Formula; Space group; Case; Theory; Remark; Result; experimental value
nickel orthosilicate; Fd-3m; substitutional lithium on the silicon site, 1 out of 4; hybrid DFT (HSE06); -; "theoretical widest gap near the Fermi level 1.896 eV; theoretical gap between filled and empty levels 0.000 eV; net spin moment of the cell 13 μB; largest spin moment on one atom 1.710 μB"; -
LaZn3N3 (lanthanum zinc nitride); P63/mmc; neutral missing zinc atom (3-fold site), 42 atoms/cell; hybrid DFT (HSE06); -; "theoretical widest gap near the Fermi level 0.932 eV; theoretical gap between filled and empty levels 0.174 eV; net spin moment of the cell 1.998 μB; largest spin moment on one atom 0.447 μB"; -
sillimanite (Al2SiO5); -; substitutional tin on the silicon site, 1 out of 4; hybrid DFT (HSE06); -; "theoretical widest gap near the Fermi level 5.722 eV; theoretical gap between filled and empty levels 5.722 eV"; undoped Al2SiO5 (Pnma): band gap = 9.1 eV (single crystal, XPS valence edge plus core-level electron energy loss onset)
SrCaSn2O6; Pmn21; -; DFT (PBEsol); -; "theoretical widest gap near the Fermi level 2.267 eV; theoretical gap between filled and empty levels 2.267 eV"; -
Ba4IrO6; R-3c; -; DFT (r2SCAN); -; "theoretical widest gap near the Fermi level 1.662 eV; theoretical gap between filled and empty levels 0.000 eV"; -
InAl7P4As4; Pm; -; DFT (LDA); -; "theoretical widest gap near the Fermi level 1.526 eV; theoretical gap between filled and empty levels 1.526 eV"; -
RbZn2BO3Br2; R32; Ga substituting for Zn, 1 in 8; DFT (PBEsol); -; "theoretical widest gap near the Fermi level 2.855 eV; theoretical gap between filled and empty levels 0.155 eV"; undoped RbZn2BO3Br2 (R32): optical gap = 5.79 eV (UV absorption edge)
Te4O9; R-3; Zn substituting for Te (6-fold site), 1 in 8; HSE06+D3(BJ); doubtful: a missing or small moment may come from starting with too little spin, or none; "theoretical widest gap near the Fermi level 2.903 eV; theoretical gap between filled and empty levels 0.000 eV"; -